| Compound | Symmetry | Case | experiment | Functional | Remark | Result |
|---|---|---|---|---|---|---|
| wolframite-type MoMgO₄ | - | Pb on the Mo site (Pb_Mo), site fraction 1/4 | MoMgO4 (C2/m): optical gap 4.97 eV (the energy at which the edge's Urbach tails converge, from 100 to 500 K, by optical absorption, on a single crystal) | DD-r2SCANH | doubtful | calculated widest gap near the Fermi level 3.207 eV |
| Ru₂K₄OCl₁₀ | I4/mmm | Se on the Cl site (Se_Cl) (1-fold site), site fraction 1/20 | - | PBEsol | doubtful: it relaxed to a cell whose proportions differ from the given one's by over 8% | net spin moment of the cell 1 μB; largest spin moment on one atom 0.460 μB |
| RhMnHf₂ | - | (110) slab, roughly 9 Å in thickness, outermost Mn sites occupied by Fe | - | HSE06 | doubtful | work function 4.31 eV |
| PbSn₅O₈ | P2/m | - | - | r²SCAN | - | median energy of the optical transitions 5.076 eV; energy of mixing from Pb3O4 and Sn3O4 in the Pbam structure 123.5 meV/atom |
| Ag6InSb | I4/mmm | - | - | r²SCAN | - | volume 19.3 Å³ per atom |
| Ga3NAsSb | Imm2 | (010) surface, 7.8 Å film | - | r²SCAN | - | work function 3.93 eV |
| ordered Sb₂Se₁.₅Te₁.₅ | Immm | (010) facet, t_film = 12.1 Å | - | LDA | doubtful: it includes the strain energy of another functional's geometry | surface energy 0.27 J/m² |
| CdIn2SnAs2P2 | Fmm2 | - | - | PBEsol | - | volume 26.6 Å³ per atom |
| kusachiite (CuBi₂O₄) | - | Pt on the Cu site (Pt_Cu), site fraction 1/4 | - | r²SCAN | not the ground state | lattice constant a 8.559 Å; lattice constant c 5.859 Å; mean distance from the doped site to its 4 nearest neighbours 2.014 Å; change in volume per atom 1.646 % |
| BiAl₂SbO₈ | Cmmm | - | - | PBEsol | - | transverse speed of sound in a polycrystal 4.027 km/s; elastic Debye temperature 604.5 K |
| Cu₃Pt | P6₃/mmc | (0001) facet, t_film = 8.4 Å | - | BLYP | doubtful: it includes the strain energy of another functional's geometry | surface energy 1.03 J/m² |
| sinoite (Si₂N₂O) | - | Pt on the Si site (Pt_Si), site fraction 1/16 | - | mBJ | - | calculated widest gap near the Fermi level 3.134 eV; calculated gap between filled and empty levels 1.591 eV |
| ReO₂F₃ | P2₁/c | Cl on the O site (Cl_O) (site 2 of 2), site fraction 1/16 | - | LDA | - | net spin moment of the cell 1 μB; largest spin moment on one atom 0.647 μB |
| Ga₂PdBa₂ | - | (001) slab, slab thickness of about 11 Å, indexed in the ordered cell, Ga atoms nearest the surface replaced with In | - | PBEsol | - | density of states within about 0.2 eV of the Fermi level 0.840 states/eV per atom |
| InAg₂SbSe₄ | Aem2 | - | - | r²SCAN | - | volume 28.5 Å³ per atom |
| PbFe₂Ba₃O₉ | P3̄m1 | neutral Pb antisite on the Fe site (Pb_Fe), 30-atom simulation cell | - | OFR2 | - | density of states within about 0.4 eV of the Fermi level 0.166 states/eV per atom; spin polarisation near the Fermi level -18.26 %; net spin moment of the cell 11.69 μB; largest spin moment on one atom 3.238 μB |
| CrMo₂VN₄ | P3m1 | - | - | r²SCAN | - | lattice constant a 2.790 Å; lattice constant c 10.86 Å; density 7.957 g/cm³; mean distance to the nearest neighbour 2.085 Å; shortest distance between two atoms 2.052 Å |
| MoWPd2Pt2 | Pmm2 | - | - | PBEsol | - | density of states within about 0.4 eV of the Fermi level 0.573 states/eV per atom; energy of mixing from MoWPt4 and MoWPd4 in the Pmmn structure -21.95 meV/atom |
| AgKF₃ | Pnma | - | - | LDA | doubtful: it includes the strain energy of another functional's geometry | formation energy -1.99 eV per atom |
| InCd₂CuSe₄ | Cm | - | - | r2SCAN+D3(BJ) | - | volume 26.2 Å³ per atom |
| AlSc₂YC | P4/mmm | neutral Y vacancy (V_Y), 30-atom simulation cell | - | HSE12s | - | density of states within about 0.4 eV of the Fermi level 0.379 states/eV per atom |
| LaYNb2O8 | I-4 | - | - | HSE06 | - | calculated band gap 5.69 eV |
| Zn₁₀Ni₂Sc | P1̄ | - | - | HSE06 | - | density of states within about 0.4 eV of the Fermi level 0.331 states/eV per atom |
| CdPb₂I₆ | P3̄1m | ultrathin sheet, 2 layers thick | - | r2SCAN+rVV10 | - | electron affinity 3.71 eV |
| FePt4Pd | P4/mmm | (110) surface, 7.7 Å film | - | r²SCAN | - | work function 5.21 eV |
| Mg5Zr4 | - | (101) film, about 8 Å thick ({103} on the underlying tetragonal axes), with In for the outermost Mg | - | PBEsol | - | work function 3.95 eV |
| wurtzite-derived MgGeN₂ | - | Au on the Mg site (Au_Mg), site fraction 1/8 | - | BEEF-vdW | doubtful: it includes the strain energy of another functional's geometry | substitution energy 5.46 eV |
| CuPtNb | - | (112̄0) slab, roughly 9 Å in thickness, outermost Cu sites occupied by Ni | - | LDA | - | work function 5.00 eV |
| InSbSe₃ | Cmc2₁ | - | - | rVV10 | without LO-TO splitting | highest zone-center phonon frequency 205 cm⁻¹ |
| Pt₂SrGe | P6₃/mmc | (101̄0) facet, t_film = 11.3 Å | - | v2-sregTM | - | work function 3.91 eV |
| Al₂In₂N₃P | Pm | neutral Al vacancy (V_Al) (next to 3 N and 1 P), 32-atom supercell, elemental reference states | - | r²SCAN | - | formation energy 3.38 eV |
| HfSc₂MgO₆ | R3 | In on the Hf site (In_Hf), site fraction 1/4 | - | TASK | - | net spin moment of the cell 1 μB; largest spin moment on one atom 0.136 μB |